{"compound": "Zn4SeO7", "space_group": "F-43m", "system": "on the lattice of Zn4TeO7", "method": "DFT-LDA", "G_VRH [GPa]": 38.57, "modulus of elasticity (Hill average) [GPa]": 103.7, "elastic tensor component C11 [GPa]": 136.1, "elastic tensor component C12 [GPa]": 98.07, "elastic tensor component C44 [GPa]": 61.69, "Poisson's ratio (Hill)": 0.344}
{"compound": "MgZnSe2", "space_group": "#156", "method": "PET-OMat-S (machine-learned potential)", "G_VRH [GPa]": 19.58, "modulus of elasticity (Hill average) [GPa]": 51.82, "elastic tensor component C11 [GPa]": 76.26, "elastic tensor component C12 [GPa]": 37.64, "elastic tensor component C13 [GPa]": 30.70, "elastic tensor component C33 [GPa]": 88.91}
{"compound": "W3NbGeSi7", "space_group": "#107", "method": "PET-OMAD-S (machine-learned potential)", "G_VRH [GPa]": 152.6, "modulus of elasticity (Hill average) [GPa]": 364.2, "elastic tensor component C11 [GPa]": 418.8, "elastic tensor component C12 [GPa]": 55.83, "elastic tensor component C13 [GPa]": 95.82, "elastic tensor component C33 [GPa]": 458.1}
{"compound": "Mg3SSe2", "space_group": "#119", "method": "optB88-vdW", "G_VRH [GPa]": 17.90, "modulus of elasticity (Hill average) [GPa]": 47.99, "elastic tensor component C11 [GPa]": 79.12, "elastic tensor component C12 [GPa]": 27.99, "elastic tensor component C13 [GPa]": 43.59}
{"compound": "zinc-blende InN", "method": "GFN1-xTB (tight binding)", "G_VRH [GPa]": 30.86, "modulus of elasticity (Hill average) [GPa]": 81.72, "elastic tensor component C11 [GPa]": 110.5, "elastic tensor component C12 [GPa]": 60.89, "elastic tensor component C44 [GPa]": 35.73}
{"compound": "YSc2InN4", "space_group": "#66", "method": "PET-OMAD-S (machine-learned potential)", "G_VRH [GPa]": 118.1, "modulus of elasticity (Hill average) [GPa]": 290.9, "maximum phonon frequency at Γ (simulation cell) [1/cm]": 609.2, "energy difference ΔE with respect to the I-4m2 ordered configuration [meV per atom]": -8.574}
{"compound": "HgZn5S6", "space_group": "#156", "method": "PET-OMat-S (machine-learned potential)", "G_VRH [GPa]": 30.02, "modulus of elasticity (Hill average) [GPa]": 78.08, "elastic tensor component C11 [GPa]": 104.1, "elastic tensor component C12 [GPa]": 47.54, "elastic tensor component C13 [GPa]": 39.19, "elastic tensor component C33 [GPa]": 127.7}
{"compound": "Ga3ScO6", "space_group": "#146", "method": "GFN1-xTB (tight binding)", "G_VRH [GPa]": 44.24, "modulus of elasticity (Hill average) [GPa]": 118.9, "elastic tensor component C11 [GPa]": 223.9, "elastic tensor component C12 [GPa]": 104.8, "elastic tensor component C13 [GPa]": 69.96, "elastic tensor component C33 [GPa]": 209.8}
{"compound": "diamond cubic Si", "space_group": "Fd-3m", "method": "DFT-LDA", "G_VRH [GPa]": 62.92, "modulus of elasticity (Hill average) [GPa]": 154.9, "elastic tensor component C11 [GPa]": 159.8, "elastic tensor component C12 [GPa]": 63.92, "elastic tensor component C44 [GPa]": 75.49, "lab value": "shear modulus = 68.1 GPa (Voigt average of single-crystal constants), Young's modulus = 160 GPa (298 K), C11 = 165.64 GPa (diamond, single crystal), C12 = 64 GPa (cubic, single crystal, 298 K), C44 = 79 GPa (diamond, single crystal, 298 K, p-type, 160 ohm cm, Debye-Sears effect)"}
{"compound": "Mg4S3Te", "space_group": "#156", "method": "MACE-MPA-0 (machine-learned potential)", "G_VRH [GPa]": 15.28, "modulus of elasticity (Hill average) [GPa]": 41.35, "elastic tensor component C11 [GPa]": 67.44, "elastic tensor component C12 [GPa]": 36.50, "elastic tensor component C13 [GPa]": 33.30, "elastic tensor component C33 [GPa]": 81.25}
{"compound": "CaZrMn4Si4", "space_group": "#12", "method": "PET-OMat-S (machine-learned potential)", "G_VRH [GPa]": 69.77, "modulus of elasticity (Hill average) [GPa]": 177.5}
{"compound": "Ti6ZnSn", "space_group": "#187", "method": "PET-OMAD-S (machine-learned potential)", "G_VRH [GPa]": 64.69, "modulus of elasticity (Hill average) [GPa]": 163.8, "elastic tensor component C11 [GPa]": 200.1, "elastic tensor component C12 [GPa]": 80.15, "elastic tensor component C13 [GPa]": 70.84, "elastic tensor component C33 [GPa]": 204.9}
{"compound": "SnSi2Ge3", "space_group": "#8", "system": "Cm configuration", "method": "GFN1-xTB (tight binding)", "G_VRH [GPa]": 32.22, "modulus of elasticity (Hill average) [GPa]": 84.09, "maximum phonon frequency at Γ (simulation cell) [1/cm]": 350.0, "energy difference ΔE with respect to the Imm2 ordered configuration [meV per atom]": 10.13}
{"compound": "Hf2SnSiO8", "space_group": "Cmm2", "method": "MACE-MPA-0 (machine-learned potential)", "G_VRH [GPa]": 106.3, "modulus of elasticity (Hill average) [GPa]": 271.8, "Poisson's ratio (Hill)": 0.279, "longitudinal wave velocity of the polycrystalline aggregate [km/s]": 6.713, "transverse wave speed c_T in a polycrystalline solid [km/s]": 3.718, "Debye temperature Θ_D from the average sound velocity [K]": 548.4}
{"compound": "MoVN2", "space_group": "Pmm2", "method": "SevenNet-l3i5 (machine-learned potential)", "G_VRH [GPa]": 132.9, "modulus of elasticity (Hill average) [GPa]": 353.1, "Poisson's ratio (Hill)": 0.328, "longitudinal wave velocity of the polycrystalline aggregate [km/s]": 8.239, "transverse wave speed c_T in a polycrystalline solid [km/s]": 4.167, "Debye temperature Θ_D from the average sound velocity [K]": 657.0}
{"compound": "anatase (TiO2)", "method": "rigid-ion Morse (force field)", "G_VRH [GPa]": 80.13, "modulus of elasticity (Hill average) [GPa]": 210.7, "ΔE (vs. P3121 phase) [meV per atom]": -28.13, "Poisson's ratio (Hill)": 0.315, "longitudinal wave velocity of the polycrystalline aggregate [km/s]": 8.744, "transverse wave speed c_T in a polycrystalline solid [km/s]": 4.548, "lab value": "TiO2 (P42/mnm): longitudinal speed of sound = 9.26 km/s (Voigt-Reuss-Hill average of measured elastic constants); TiO2 (phase not stated): Young's modulus = 276 GPa, transverse speed of sound = 5.15 km/s (isotropic average); TiO2 (rutile, P42/mnm): shear modulus = 113.1 GPa, Poisson's ratio = 0.278 (single crystal, 298 K, Hill average from single-crystal constants, ultrasonic pulse)"}
{"compound": "Hg2STe", "space_group": "#156", "system": "using the Cd2STe cell parameters", "method": "DFT (PBEsol)", "remark": "doubtful", "G_VRH [GPa]": 8.18, "modulus of elasticity (Hill average) [GPa]": 23.33, "elastic tensor component C11 [GPa]": 66.84, "elastic tensor component C12 [GPa]": 48.11, "elastic tensor component C13 [GPa]": 39.88, "elastic tensor component C33 [GPa]": 87.48}
{"compound": "chalcopyrite CuInTe2", "method": "PET-OMAD-S (machine-learned potential)", "G_VRH [GPa]": 18.21, "modulus of elasticity (Hill average) [GPa]": 48.55, "elastic tensor component C11 [GPa]": 62.57, "elastic tensor component C12 [GPa]": 41.10, "elastic tensor component C13 [GPa]": 41.37, "elastic tensor component C33 [GPa]": 63.34, "lab value": "Young's modulus = 64 GPa (chalcopyrite, ultrasound)"}
{"compound": "MgTe", "space_group": "Fm-3m", "method": "PW91", "G_VRH [GPa]": 30.69, "modulus of elasticity (Hill average) [GPa]": 75.04, "elastic tensor component C11 [GPa]": 90.62, "transverse wave speed c_T in a polycrystalline solid [km/s]": 2.568, "Debye temperature Θ_D from the average sound velocity [K]": 281.7}
{"compound": "In3P2As", "space_group": "#119", "method": "GFN1-xTB (tight binding)", "G_VRH [GPa]": 20.86, "modulus of elasticity (Hill average) [GPa]": 56.30, "elastic tensor component C11 [GPa]": 95.58, "elastic tensor component C12 [GPa]": 38.89, "elastic tensor component C13 [GPa]": 52.63, "elastic tensor component C33 [GPa]": 81.74}
{"compound": "Ba2NbSnO6", "space_group": "#123", "method": "SevenNet-0 (machine-learned potential)", "G_VRH [GPa]": 71.56, "modulus of elasticity (Hill average) [GPa]": 178.1, "elastic tensor component C11 [GPa]": 223.4, "elastic tensor component C12 [GPa]": 57.26, "elastic tensor component C13 [GPa]": 64.24, "elastic tensor component C33 [GPa]": 228.6}
{"compound": "hexagonal CdSe", "method": "DFT (PBE)", "G_VRH [GPa]": 14.73, "modulus of elasticity (Hill average) [GPa]": 39.85, "elastic tensor component C11 [GPa]": 65.92, "elastic tensor component C12 [GPa]": 37.71, "elastic tensor component C13 [GPa]": 31.16, "lab value": "shear modulus = 15.3 GPa, Young's modulus = 42 GPa, C11 = 70.46 GPa (hexagonal, single crystal, 298 K), C12 = 46.1 GPa, C13 = 39.26 GPa (single crystal, 298 K)"}
{"compound": "Co", "space_group": "Fm-3m", "method": "DFT (PBEsol)", "remark": "doubtful", "G_VRH [GPa]": 120.3, "modulus of elasticity (Hill average) [GPa]": 311.5, "elastic tensor component C11 [GPa]": 347.7, "elastic tensor component C12 [GPa]": 205.7, "elastic tensor component C44 [GPa]": 171.3, "Poisson's ratio (Hill)": 0.295, "lab value": "Young's modulus = 199.7 GPa (β (fcc), 298 K), C11 = 225 GPa (298 K), C12 = 160 GPa (298 K), C44 = 92 GPa (298 K), Poisson's ratio = 0.337 (β (fcc), 298 K); Co (P63/mmc): shear modulus = 75 GPa"}
{"compound": "Cd3SSe2", "space_group": "#119", "method": "SevenNet-0 (machine-learned potential)", "G_VRH [GPa]": 13.84, "modulus of elasticity (Hill average) [GPa]": 37.81, "elastic tensor component C11 [GPa]": 69.54, "elastic tensor component C12 [GPa]": 30.43, "elastic tensor component C13 [GPa]": 41.67, "elastic tensor component C33 [GPa]": 57.33}